First-principles data

Task: estimate the DFT (PBEsol) result for a (10-10)-oriented 2H-SiC surface (P6_3mc, hexagonal) (10.7 Å film, hydrogen-capped).
Answer: ionization potential 4.94 eV

Q: What does DFT (PBE) give for a (11-20)-oriented rhombohedral LiGaSe2 surface (R3m, rhombohedral) (6.1 Å film)?
A: The ionization potential is 5.83 eV.

Task: estimate the DFT (r2SCAN) result for Mn on a lattice site (Mn_{Co}) in hcp Co (1 in 36).
Answer: density of states within about 0.4 eV of the Fermi level 0.810 states/eV per atom, spin polarisation near the Fermi level -67.04 % and largest spin moment on one atom 3.120 μB

Q: What does DFT (PBEsol) give for As substituting for Si (site 3 of 4) in Pt3PdSi4 (Pm) (1 in 16)?
A: The lattice constant a is 5.592 Å, the lattice constant b is 3.592 Å, the lattice constant c is 5.958 Å, the mean distance from the doped site to its 8 nearest neighbours is 2.669 Å and the change in volume per atom is 1.061 %.

In the lab, YMnSi (P4/nmm) shows a = 3.978, c = 7.152 Å (powder X-ray diffraction).
Q: What does DFT (PBEsol) give for YMnSi (P4/nmm)?
A: The lattice constant a is 3.881 Å, the lattice constant c is 7.066 Å, the density is 5.366 g/cm³, the mean distance to the nearest neighbour is 2.567 Å and the shortest distance between two atoms is 2.404 Å.

Task: estimate the r²SCAN+rVV10 result for Cu on the Rh site (Cu_{Rh}) in cubic Ru3RhAl4 (Im-3m, cubic) (1 in 4).
Answer: density of states within about 0.4 eV of the Fermi level 0.595 states/eV per atom

Task: estimate the DFT (r2SCAN) result for the (010) surface of TiVSi4 (P21/m) (5.3 Å film).
Answer: density of states within about 0.2 eV of the Fermi level 0.544 states/eV per atom

Task: estimate the HSE06@PBE result for a (10-11)-oriented rhombohedral C surface (R-3, rhombohedral) (7.1 Å film, hydrogen-capped).
Answer: ionization potential 4.80 eV

Q: What does DFT (PBEsol) give for a (11-20)-oriented rhombohedral TaHgS2 surface (R-3m, rhombohedral) (6.6 Å film)?
A: The surface energy is 0.64 J/m².

Task: estimate the LAK result for Hf2ZrTiO8 (Pmmm).
Answer: energy of formation -3.73 eV per atom

In experiments on undoped In0.5Ga0.5P (phase not stated), the band gap is 1.8 eV.
Task: estimate the hybrid DFT (HSE06) result for the neutral In vacancy (V_{In}) in trigonal ordered In0.5Ga0.5P (P3m1, trigonal) (36-atom cell).
Answer: calculated widest gap near the Fermi level 0.901 eV, calculated gap between filled and empty levels 0.000 eV and largest spin moment on one atom 0.116 μB

Q: What does HSE06@PBE give for a (010)-oriented orthorhombic Cd3SSe2 surface (Imm2, orthorhombic) (19.1 Å film)?
A: The calculated smallest direct gap is 1.851 eV.

Task: estimate the HSE06@PBE result for the (11-20) surface of K4SeTe (R-3m) (11.1 Å film).
Answer: calculated smallest direct gap 2.567 eV

Task: estimate the DFT (PBE) result for a (10-10)-oriented trigonal VMoO2 surface (P-3m1, trigonal) (7.1 Å film) (remark: doubtful: the cells may differ in a second way, such as a distortion that only some of them made, so their differences needn't come from the stated change).
Answer: mean distance to the nearest neighbour 2.034 Å, distance between the film's outermost nuclei 6.586 Å and shortest distance between two atoms 1.894 Å

Task: estimate the DFT-LDA result for the (001) surface of CoB (Pnma) (7.8 Å film).
Answer: density of states within about 0.2 eV of the Fermi level 0.719 states/eV per atom

Task: estimate the SevenNet-0 (machine-learned potential) result for a (001)-oriented tetragonal BiAsO4 surface (I4_1/a, tetragonal) (11.9 Å film).
Answer: surface energy 0.44 J/m²

Q: What does PW91 give for Sn3Si2GeC6 (Cm)?
A: The hole mass (harmonic mean over directions) is 0.363 m_e.

Task: estimate the DFT (PBEsol) result for the (110) surface of Co3Al4 (C2/m) (10.9 Å film).
Answer: mean distance to the nearest neighbour 2.323 Å, distance between the film's outermost nuclei 8.883 Å and shortest distance between two atoms 2.205 Å

Q: What does DFT (PBE) give for a (001)-oriented monoclinic HfO2 surface (P2_1/c, monoclinic) (5.3 Å film)?
A: The mean distance to the nearest neighbour is 1.989 Å, the distance between the film's outermost nuclei is 4.494 Å and the shortest distance between two atoms is 1.977 Å.

Q: What does MACE-MPA-0 (machine-learned potential) give for a neutral Hg interstitial (Hg_{i}) in trigonal ordered Hg0.5Zn0.5Se0.5Te0.5 (P3m1, trigonal) (36-atom cell, from the pure elements)?
A: The defect formation energy is 1.49 eV.

Task: estimate the PBE+D3(BJ) result for a (001)-oriented orthorhombic BaCO3 surface (Pnma, orthorhombic) (4.4 Å film).
Answer: ionization potential 4.44 eV

In experiments on MnFeNi (alloy, Fm-3m), the shear modulus is 76.1 GPa (293 K).
Task: estimate the MEAM (force field) result for trigonal MnFeNi (P3m1, trigonal).
Answer: shear modulus (Hill average) 55.26 GPa, Young's modulus (Hill average) 149.1 GPa, elastic constant C11 262.0 GPa, elastic constant C12 126.7 GPa, elastic constant C13 109.4 GPa and elastic constant C33 263.9 GPa

Task: estimate the DFT (PBE) result for a (010)-oriented monoclinic InAl2AsBi2 surface (Cm, monoclinic) (8.9 Å film).
Answer: electron affinity 3.73 eV

Task: estimate the HSEsol result for orthorhombic H2CrO2 (Cmc2_1, orthorhombic) (remark: not the ground state).
Answer: net moment 0.80 μB per atom

Q: What does MACE-MPA-0 (machine-learned potential) give for the (11-20) surface of ZrWC2 (P-6m2) (9.3 Å film)?
A: The surface energy is 2.87 J/m².

Task: estimate the DFT (PBEsol) result for a (010)-oriented orthorhombic Fe5CoNi2 surface (Cmm2, orthorhombic) (5.8 Å film).
Answer: mean distance to the nearest neighbour 2.395 Å, distance between the film's outermost nuclei 3.924 Å and shortest distance between two atoms 2.344 Å

Task: estimate the DFT (r2SCAN) result for rhombohedral TaGe2Sb (R3m, rhombohedral) (remark: doubtful: it includes the strain energy of another functional's geometry).
Answer: energy of formation 0.26 eV per atom

Task: estimate the DFT (PBE) result for a (11-20)-oriented trigonal Ge3C surface (P3m1, trigonal) (7.2 Å film).
Answer: ionization potential 4.43 eV

Q: What does r²SCAN+rVV10 give for RuB2-type OsB2 (remark: doubtful: it includes the strain energy of another functional's geometry)?
A: The energy of formation is -0.22 eV per atom.

Experiment gives SrS (Fm-3m) a = 6.02 Å (298 K) and a density of 3.643 g/cm³.
Task: estimate the DFT (PBE) result for rock-salt SrS.
Answer: lattice constant a 6.060 Å, density 3.572 g/cm³, mean distance to the nearest neighbour 3.030 Å and shortest distance between two atoms 3.030 Å

Task: estimate the DFT-LDA result for a (11-20)-oriented rhombohedral TlPb surface (R-3m, rhombohedral) (10.3 Å film).
Answer: mean distance to the nearest neighbour 3.273 Å, distance between the film's outermost nuclei 8.297 Å and shortest distance between two atoms 3.239 Å

Measurements on Ti (P63/mmc) find a mean surface energy of 1.7 J/m².
Q: What does WC give for a (0001)-oriented α-Ti surface (P6_3/mmc, hexagonal) (9.2 Å film) (remark: doubtful: it includes the strain energy of another functional's geometry)?
A: The surface energy is 2.14 J/m².